crystal	space group	system	method	remark	result	experiment
cubic boron monoarsenide	-	at 6 GPa	DFT-PBE	-	computed band gap 1.2 eV	BAs (zincblende, F-43m) at ambient pressure: band gap 1.82 eV
As2B2GaSb	I-4m2, tetragonal	-	DFT-r2SCAN	-	formation enthalpy 0.1 eV atom⁻¹	-
cadmium(II) selenide (CdSe)	Fm-3m, cubic	-	PET-OMat-S (machine-learned potential)	-	formation enthalpy -0.5 eV atom⁻¹	CdSe (P63mc): formation enthalpy -144.4 kJ/mol, or -0.7483 eV/atom (298 K, third-law analysis of optical vapour pressures and published emf data)
AgCuAl2	P2/m	-	DFT (LDA)	-	computed band gap 0.0 eV	-
cubic antiperovskite potassium auride oxide	-	-0.5% (001) biaxial strain	PBEsol+D3	-	strain energy per atom 0.232 meV per atom; direction-averaged in-plane stress σ_ip (positive for tension) -0.280 GPa	-
IrPtSi2	P4/mmm, tetragonal	-	DFT-PBEsol	-	lowest Γ-point phonon frequency excluding acoustic modes (imaginary reported as negative) 31.82 cm-1	-
anatase-type zirconium oxide	-	-	DFT-HSE06	-	computed band gap 5.6 eV	ZrO2 (phase not stated): band gap 5.8 eV (gate oxide)
c-boron nitride	-	at 16 GPa	B3PW91	-	computed band gap 6.4 eV	BN (zincblende, F-43m) at ambient pressure: band gap 6.2 eV (298 K)
rocksalt niobium(IV) carbide	-	-	RPBE+SOC	-	DOS near E_F (about ±0.2 eV) 0.358 states/eV per atom; Fermi velocity averaged over the Fermi surface 8.158 10⁵ m/s	-
half-Heusler lithium zinc arsenide	-	at 8 GPa	DFT-PBEsol	-	computed band gap 0.8 eV	LiZnAs (F-43m) at ambient pressure: band gap 1.51 eV
ordered ZnTe0.75Se0.25	P-43m, cubic	-	DFT (LDA)	-	hole conductivity effective mass (directional harmonic mean) 0.177 m_0; G_VRH 26.92 GPa; polycrystalline Young's modulus (Hill) 70.21 GPa; maximum phonon frequency at Γ (simulation cell) 200.7 cm-1; mixing energy relative to ZnSe and ZnTe in the F-43m structure 17.48 meV per atom; Poisson's ratio from the Hill-averaged bulk and shear moduli 0.304	-
zincblende zinc(II) oxide	-	-	DFT-PBE	-	hole conductivity effective mass (directional harmonic mean) 0.372 m_0	ZnO (P63mc): hole mass 0.59 m_e (overall value)
zincblende aluminium phosphide	-	uniaxial strain ∥ [001]: +1%	PET-OMAD-S (machine-learned potential)	-	isotropic average of the lattice thermal conductivity tensor at room temperature 85.02 W/m·K; lattice thermal conductivity perpendicular to the c axis at room temperature 84.13 W/m·K; lattice contribution to the c-axis thermal conductivity at room temperature 86.80 W/m·K; isotopically pure lattice thermal conductivity κ_pure at room temperature, averaged over x, y and z 85.02 W/m·K	unstrained AlP (cubic, F-43m): thermal conductivity 92 W/(m K); unstrained AlP (zincblende, F-43m): thermal conductivity 0.9 W/(cm K), or 90 W/(m K)
lithium carbodiimide (Li2CN2)	I4/mmm, tetragonal	+3% (001) biaxial strain	DFT-HSE06	-	computed E_g^dir 4.830 eV	-
AsCaNa	P4/nmm, tetragonal	-	PET-OMAD-S+D3(BJ) (machine-learned potential)	-	lowest Γ-point phonon frequency excluding acoustic modes (imaginary reported as negative) -42.35 cm-1	-
Hf2ZrCN2	P-3m1	-	DFT-PBEsol	-	lowest Γ-point phonon frequency excluding acoustic modes (imaginary reported as negative) 120.2 cm-1; phonon-limited basal-plane resistivity at room temperature 13.21 μΩ cm; c-axis ρ_e-ph at room temperature 13.14 μΩ cm; λ_e-ph 0.584; electronic MFP λ_e (T = 300 K) 7.120 nm	-
HfSiC2	P3m1	-	optB88-vdW	-	lowest Γ-point phonon frequency excluding acoustic modes (imaginary reported as negative) 172.4 cm-1	-
CsCl-type AgLi	-	-	DFT-r2SCAN	-	volume per atom 16 Å3/atom	volume 15.90 Å³/atom (diffraction)
L12 lanthanum tristannide	Pm-3m, cubic	in the unit cell of LaPb3	DFT-PBE	doubtful	Fermi velocity averaged over the Fermi surface 5.377 10⁵ m/s	-
tantalum trialuminide (TaAl3)	I4/mmm, tetragonal	in the unit cell of HfAl3	vdW-DF-C09	-	DOS near E_F (about ±0.2 eV) 0.188 states/eV per atom; Fermi velocity averaged over the Fermi surface 3.473 10⁵ m/s	-
CuS2Sb	P3m1, trigonal	-	PET-MAD-S 1.6 (machine-learned potential)	without LO-TO splitting	maximum zone-center phonon frequency (no LO-TO splitting) 326 cm-1	CuS2Sb (orthorhombic chalcostibite, Pnma): highest zone-centre phonon 332 cm⁻¹ (film, Raman spectroscopy)
NbW7	Pm-3, cubic	-	GFN1-xTB (tight binding)	-	volume per atom 17 Å3/atom	-
ordered Si0.5Ge0.25Sn0.25	Pmm2, orthorhombic	+2.25% (001) biaxial strain, out-of-plane dimension fixed	rev-vdW-DF2	-	lowest Γ-point phonon frequency excluding acoustic modes (imaginary reported as negative) 80.09 cm-1	-
matlockite (ClFPb)	-	-	DFT-PBEsol	-	G_VRH 21.23 GPa; polycrystalline Young's modulus (Hill) 56.71 GPa; C11 88.07 GPa; C12 46.39 GPa; C13 45.56 GPa	-